Simulation summary

Within PBE, Al2Cu (Fm-3m) (on the lattice of AuAl2) is found to have a B0 of 45 GPa. Measurements on unstrained Al2Cu (I4/mcm) find a bulk modulus of 117 GPa (powder, equation of state fit).